Computed values

NbRuSr₂O₆ in I4/m, neutral Nb_Sr center, calculated in a cell of 30 atoms / PBE / density of states within about 0.4 eV of the Fermi energy 0.224 states/eV per atom / cell spin magnetic moment 0.000 μ_B / highest spin magnetic moment among all atomic sites 0.000 μ_B
WTaSe₄ in P6̄m2, neutral V_W center, calculated in a cell of 24 atoms / PBE+D3(BJ) / average outward movement of the atoms coordinating the defect site -0.013 Å / maximum host-atom displacement 0.067 Å
HInO₂ in Pmn2₁, neutral V_O center (site 2 of 2), calculated in a cell of 32 atoms / HSE06+D3(BJ) / calculated largest spacing between adjacent energy levels near the Fermi level 2.521 eV / calculated energy gap between occupied and unoccupied states 2.521 eV; vs lab value: HInO2 (Pmn21): optical gap = 3.7 eV (at an unstated temperature, by diffuse reflectance, on a powder)
ordered ZnS₀.₅Se₀.₅ in P4̄m2, neutral S_Se center, 32-atom host supercell, chemical potentials taken from the elemental phases / MACE-MPA-0+D3(BJ) (machine-learned potential) / E_form -0.38 eV
Cd2Hg2SeTe3 in R3m, (11-20) surface, 11.6 Å film / PBE / VBM depth below vacuum 5.17 eV
SiGe2N4 in P21/m, (010) surface, 4.5 Å film / PBEsol / VBM depth below vacuum 6.03 eV
ordered Ta₀.₅Nb₀.₅C in P6̄m2 / r2SCAN (remark: doubtful: it includes the strain energy of another functional's geometry) / formation energy per atom -0.61 eV per atom
NiPd₅ (101̄0) in P3̄m1, film 7.2 angstroms in thickness / PET-OMat-S (machine-learned potential) / surface energy 1.50 J/m^2
ordered Ga₀.₅Al₁.₅O₃ in Cm, neutral V_Al center (site 3 of 3), calculated in a cell of 30 atoms / PBEsol / cell spin magnetic moment 3 μ_B / highest spin magnetic moment among all atomic sites 0.477 μ_B
Bi₂Te₂S, neutral Te_Bi center in a sheet, calculated in a cell of 35 atoms / HSEsol / calculated largest spacing between adjacent energy levels near the Fermi level 1.001 eV / calculated energy gap between occupied and unoccupied states 0.000 eV / cell spin magnetic moment 1 μ_B / highest spin magnetic moment among all atomic sites 0.072 μ_B
TaNb2V3N6 in Amm2 / r2SCAN / calculated electronic band gap 0.00 eV
ordered GeS₀.₂₅Se₀.₅Te₀.₂₅ in Pm / PBE+D2 / calculated largest spacing between adjacent energy levels near the Fermi level 0.635 eV / calculated energy gap between occupied and unoccupied states 0.635 eV
MnCoSi in Pnma / PET-OMat-S (machine-learned potential) / atomic volume 11.9 Å3/atom; vs lab value: volume = 12.34 Å³/atom (diffraction)
ordered In₀.₆Ga₀.₄P₀.₆As₀.₄ (112̄0) in R3m, film 6.1 angstroms in thickness / PBEsol / VBM depth below vacuum 5.17 eV
FeB-type hafnium monosilicide (001), film 5.2 angstroms in thickness / PBE / WF 4.15 eV
NiTeSe (112̄0) in P3m1, film 5.6 angstroms in thickness / revPBE / density of states within about 0.2 eV of the Fermi energy 0.785 states/eV per atom
Cu in Fm-3m, (111) surface, 8.2 Å film / PBEsol / mean distance to the closest neighbouring atom 2.501 Å / height difference between the highest and lowest nuclei in the film 6.109 Å / separation of the closest pair of atoms 2.501 Å
alpha′-CoFe (110), film 11.9 angstroms in thickness / PBEsol / surface energy 2.62 J/m^2
PdPtGe₂ in Pmc2₁ / WC (remark: doubtful: it includes the strain energy of another functional's geometry) / formation energy per atom -0.44 eV per atom
WTaTe₄ in P6̄m2, neutral V_Te center (next to 3 W), 24-atom host supercell, chemical potentials taken from the elemental phases / PET-OMAD-S (machine-learned potential) (remark: doubtful: it includes the strain energy of another functional's geometry) / E_form 3.40 eV
half-Heusler VCoSn in F-43m / PBE (remark: doubtful) / average ε∞ 32.24 / isotropically averaged refractive index n(λ → ∞) 5.678
orthorhombic tantalum(V) nitride (001), film 10.3 angstroms in thickness / PBE0@PBE / calculated electronic band gap 3.03 eV
Sn₂W (0001) in P6₂22, film 7.5 angstroms in thickness / PBEsol+SOC (remark: doubtful: it includes the strain energy of another functional's geometry) / surface energy 1.14 J/m^2
Ag₃Ni₂, (100) surface slab, approximately 8 Å thick, with Mg on the outermost Ag sites / PBE / density of states within about 0.2 eV of the Fermi energy 0.688 states/eV per atom
NbWS₂Se₂ in P3m1, Bi_Nb center, 1 in every 4 substituted / PET-OMat-S (machine-learned potential) (remark: doubtful: it includes the strain energy of another functional's geometry) / ΔE_sub 4.70 eV
galena (lead sulfide) in Fm3̄m, Ga_Pb center, 1 in every 16 substituted / r2SCAN (remark: doubtful) / cell spin magnetic moment 0.407 μ_B / highest spin magnetic moment among all atomic sites 0.109 μ_B
C-type lutetium pyrosilicate (110), film 15.9 angstroms in thickness / PBEsol / electron affinity χ 2.56 eV
GeSi4C in P3m1 / MS2 / calculated electronic band gap 0.00 eV
indium arsenide (001) in Pa3̄, film 11.1 angstroms in thickness / PBE (remark: doubtful: it includes the strain energy of another functional's geometry) / surface energy 0.35 J/m^2; vs lab value: InAs (F-43m): surface energy = 0.43 J/m² (single crystal, (110) face, indentation)
SnZrTe (100) in P4/nmm, film 4.1 angstroms in thickness / PBEsol / WF 4.42 eV
W₂VSi₆ in C2/m / PBEsol / separation of the closest pair of atoms 2.516 Å
ordered Zr₀.₅Hf₀.₂₅Ti₀.₂₅O₂ in Immm / PBEsol / alloy formation enthalpy from the Cmmm parent compounds ZrTiO₄ and ZrHfO₄ 2.359 meV/atom